First-principles data

compound & symmetry & system & method & remark & result & observed \\
\hline
PtPdSi & P-43m & - & DFT (r2SCAN) & - & density of states N(E) averaged over approximately E$_F$ ± 0.4 eV 0.417 states/eV per atom & - \\
titanium molybdenum nitride (TiMoN$_2$) & P$\bar{6}$, #174 & - & DFT (LDA) & - & density of states N(E) averaged over approximately E$_F$ ± 0.4 eV 0.311 states/eV per atom & - \\
W$_2$NCl$_8$ & P$\bar{1}$, #2 & +2% isotropic strain within the (001) plane & rev-vdW-DF2 & doubtful & density of states N(E) averaged over approximately E$_F$ ± 0.4 eV 0.426 states/eV per atom & - \\
magnesium copper oxide (Mg$_3$Cu$_4$O$_7$) & R3m, #160 & - & DFT (PBE) & - & density of states N(E) averaged over approximately E$_F$ ± 0.4 eV 0.657 states/eV per atom; spin polarization near the Fermi level -11.35 %; largest single-site spin moment (m$_{max}$) 0.357 μB & - \\
W2Hf2SeTe7 & P3m1 & - & DFT (r2SCAN) & - & density of states N(E) averaged over approximately E$_F$ ± 0.4 eV 0.281 states/eV per atom & - \\
Co-Pd compound Co$_{11}$Pd$_3$ & P3m1, #156 & -1.2% isotropic strain within the (0001) plane & DFT (PBEsol) & - & density of states N(E) averaged over approximately E$_F$ ± 0.4 eV 0.891 states/eV per atom; spin polarization near the Fermi level -60.36 %; largest single-site spin moment (m$_{max}$) 1.825 μB; strain energy E$_s$ 4.980 meV atom⁻¹; mean biaxial stress (tension positive) -6.070 GPa & - \\
HfMn6Sn6 & P6/mmm & spins alternating (10-11) planes & DFT (PBEsol) & - & density of states N(E) averaged over approximately E$_F$ ± 0.4 eV 1.000 states/eV per atom; largest single-site spin moment (m$_{max}$) 2.394 μB; energy referenced to the solution from a ferromagnetic initial guess 184.4 meV per Mn atom & HfMn6Sn6 (P6/mmm): ordered moment = 2.18 μB (for Mn, at 2 K, by neutron diffraction) \\
CuCdSSe & R3m, #160 & cell parameters taken from CdMnSSe & AM05 & - & density of states N(E) averaged over approximately E$_F$ ± 0.4 eV 0.587 states/eV per atom & - \\
Pd-Co compound PdCo & R$\bar{3}$m, #166 & -2.25% isotropic strain within the (0001) plane & DFT (r2SCAN) & not the ground state & density of states N(E) averaged over approximately E$_F$ ± 0.4 eV 1.215 states/eV per atom; largest single-site spin moment (m$_{max}$) 2.056 μB & unstrained Co0.5Pd0.5 (alloy, Fm-3m): ordered moment = 1.97 μB (for Co, magnetic diffuse neutron scattering) \\
ReMo$_3$S$_4$Se$_4$ & P$\bar{6}$m2, #187 & - & DFT (PBEsol) & - & density of states N(E) averaged over approximately E$_F$ ± 0.4 eV 0.266 states/eV per atom; largest single-site spin moment (m$_{max}$) 0.085 μB & - \\
Co-Pd-Cu-Sn compound CoPd$_3$Cu$_2$Sn$_6$ & P$\bar{3}$m1, #164 & -2% [0001] uniaxial strain & DFT (PBEsol) & doubtful: the average over energy may be far from the value at the Fermi level itself, and can even change the other way & density of states N(E) averaged over approximately E$_F$ ± 0.4 eV 0.499 states/eV per atom & - \\
TiRh2CuAl8 & Cmmm & - & DFT (PBE) & - & density of states N(E) averaged over approximately E$_F$ ± 0.4 eV 0.385 states/eV per atom & - \\
delta-molybdenum mononitride & P6$_3$mc, #186 & - & DFT (LDA) & - & density of states N(E) averaged over approximately E$_F$ ± 0.4 eV 0.397 states/eV per atom & - \\
ZrMoSe2Te2 & Pm & on the lattice of TiMoSe2Te2 & revTPSS & - & density of states N(E) averaged over approximately E$_F$ ± 0.4 eV 0.634 states/eV per atom & - \\
ordered As$_2$Se$_{0.5}$S$_{0.5}$ & Pc, #7 & - & DFT (PBEsol) & - & density of states N(E) averaged over approximately E$_F$ ± 0.4 eV 0.353 states/eV per atom & - \\
niobium tungsten carbide (NbW$_2$C$_3$) & P6$_3$/mmc, #194 & - & DFT (PBEsol) & doubtful & density of states N(E) averaged over approximately E$_F$ ± 0.4 eV 0.296 states/eV per atom & - \\
VSiC$_2$ & P3m1, #156 & - & DFT (PBE) & - & density of states N(E) averaged over approximately E$_F$ ± 0.4 eV 0.505 states/eV per atom & - \\
VTaCN & P31m, #157 & +0.75% [11$\bar{2}$0] uniaxial strain & DFT (r2SCAN) & - & density of states N(E) averaged over approximately E$_F$ ± 0.4 eV 0.606 states/eV per atom; strain energy E$_s$ 0.848 meV atom⁻¹; σ (uniaxial, tension positive) 3.650 GPa & - \\
HfV$_5$CN$_5$ & P3m1, #156 & - & DFT (PBE) & - & density of states N(E) averaged over approximately E$_F$ ± 0.4 eV 0.707 states/eV per atom & - \\
AgCu11Al4 & P-4m2 & - & AM05 & - & density of states N(E) averaged over approximately E$_F$ ± 0.4 eV 0.300 states/eV per atom & - \\
Th5Sb3 & P63/mcm & at 2 GPa & r2SCAN+D3(BJ)-ATM & - & density of states N(E) averaged over approximately E$_F$ ± 0.4 eV 1.012 states/eV per atom & - \\
vanadium niobium oxide (VNbO$_4$) & Pmmm, #47 & FM state & DFT (PBE) & - & density of states N(E) averaged over approximately E$_F$ ± 0.4 eV 0.521 states/eV per atom; spin polarization near the Fermi level 68.54 %; largest single-site spin moment (m$_{max}$) 1.565 μB & - \\
Nb-Mo-Co compound Nb$_3$MoCo$_{12}$ & P4/mmm, #123 & - & rSCAN & - & density of states N(E) averaged over approximately E$_F$ ± 0.4 eV 0.931 states/eV per atom & - \\
tantalum tungsten molybdenum selenide (TaW$_2$MoSe$_8$) & P3m1, #156 & -1.2% isotropic strain within the (0001) plane & DFT (LDA) & - & density of states N(E) averaged over approximately E$_F$ ± 0.4 eV 0.206 states/eV per atom & - \\